DFT results

- tetragonal TaNi2 in I4/mmm: r²SCAN+rVV10 atomic volume 12.8 Å^3/atom; vs expt.: volume 13.11 Å³/atom (diffraction)